Simulation summary

SnGe3 [R3m], P substituting for Ge (next to 1 Ge and 3 Sn), 1 in 21 / DFT-PBEsol / length of lattice vector a: 4.168 Å / unit-cell edge length c: 20.54 Å / average distance from the impurity site to the 4 nearest atoms: 2.532 Å / volumetric strain based on volume per atom: -0.069 %
trigonal GaIn2As3 [P3m1] / DFT-PBE / length of lattice vector a: 4.272 Å / unit-cell edge length c: 10.48 Å
trigonal PtSnS2Se2 [P3m1], Te-for-S substitution (TeS) (next to 3 Pt), 1-in-8 replacement / PBE+D3(BJ) / length of lattice vector a: 3.751 Å / average distance from the impurity site to the 3 nearest atoms: 2.659 Å
rhombohedral ZnCu [R-3m] / DFT-PBEsol / length of lattice vector a: 2.620 Å / unit-cell edge length c: 12.47 Å / density: 8.665 g/cm^3 / ⟨d_NN⟩: 2.571 Å / shortest interatomic distance d_min: 2.571 Å; vs experimental value: ZnCu (zhanghengite, Pm-3m): density = 8.32 g/cm³ (calculated from X-ray cell)
cubic GaAl3N4 [Pm-3m], Zn-for-Ga substitution (ZnGa), 1-in-4 replacement / DFT-PBEsol / length of lattice vector a: 4.098 Å / average distance from the impurity site to the 6 nearest atoms: 2.082 Å / volumetric strain based on volume per atom: 0.199 %
Si4Ge3C [Pm] / DFT-PBEsol / length of lattice vector a: 6.152 Å / cell parameter along the b axis: 3.675 Å / unit-cell edge length c: 6.466 Å / density: 3.887 g/cm^3 / ⟨d_NN⟩: 2.198 Å / average nearest-neighbor distance around C (CN = 4): 2.070 Å
trigonal Mo4S2Se5Te [P3m1], P-for-S substitution (PS) (site 1 of 2), 1-in-6 replacement / r²SCAN+D3(BJ) / length of lattice vector a: 3.302 Å / unit-cell edge length c: 25.75 Å / average distance from the impurity site to the 3 nearest atoms: 2.418 Å / volumetric strain based on volume per atom: -0.466 %
rhombohedral V4TaHf [R-3m] / DFT-PBE / length of lattice vector a: 5.075 Å / unit-cell edge length c: 25.39 Å / density: 9.909 g/cm^3 / ⟨d_NN⟩: 2.665 Å / average nearest-neighbor distance around Ta (CN = 16): 2.993 Å
FeB-type TiSi / DFT-PBE / length of lattice vector a: 6.535 Å / cell parameter along the b axis: 3.647 Å / unit-cell edge length c: 5.006 Å / density: 4.229 g/cm^3 / ⟨d_NN⟩: 2.487 Å / shortest interatomic distance d_min: 2.406 Å; vs experimental value: a = 6.55, b = 3.64, c = 4.99 Å (published cell of synthetic TiSi, on the paper's own axes), density = 4.21 g/cm³ (X-ray)
monoclinic In2Li2SeS3 [C2], P-for-S substitution (PS) (site 2 of 2), with 8.33% phosphorus / DFT-r2SCAN / length of lattice vector a: 12.81 Å / cell parameter along the b axis: 5.781 Å / unit-cell edge length c: 5.788 Å / average distance from the impurity site to the 4 nearest atoms: 2.570 Å / volumetric strain based on volume per atom: 0.667 %
rhombohedral Al2GaIn2Sb5 [R3m] / DFT-PBE / length of lattice vector a: 4.520 Å / unit-cell edge length c: 55.34 Å / density: 4.895 g/cm^3 / ⟨d_NN⟩: 2.738 Å / shortest interatomic distance d_min: 2.694 Å
trigonal In2CS [P3m1], Ti-for-In substitution (TiIn) (3-fold site), (0001) biaxial strain ε_∥ = +1% (ordered-cell indexing), 12.5% Ti / DFT-PBEsol / length of lattice vector a: 3.828 Å / unit-cell edge length c: 6.510 Å / average distance from the impurity site to the 3 nearest atoms: 2.103 Å / volumetric strain based on volume per atom: -1.213 %
monoclinic Al3In5P7As [Cm] / DFT-PBEsol / length of lattice vector a: 8.119 Å / cell parameter along the b axis: 8.132 Å / unit-cell edge length c: 12.18 Å / cell angle beta (conventional cell): 109.4 deg
Ti2CN [R-3m] / DFT-PBE / length of lattice vector a: 3.032 Å / unit-cell edge length c: 14.89 Å
orthorhombic CuLi2O2 [Immm] / DFT-PBE / length of lattice vector a: 2.905 Å / cell parameter along the b axis: 3.721 Å / unit-cell edge length c: 9.325 Å; vs experimental value: a = 3.659, b = 2.859, c = 9.386 Å (295 K, powder XRD, on the paper's own axes)
MgHf [R-3m] / DFT-r2SCAN / length of lattice vector a: 3.054 Å / unit-cell edge length c: 16.20 Å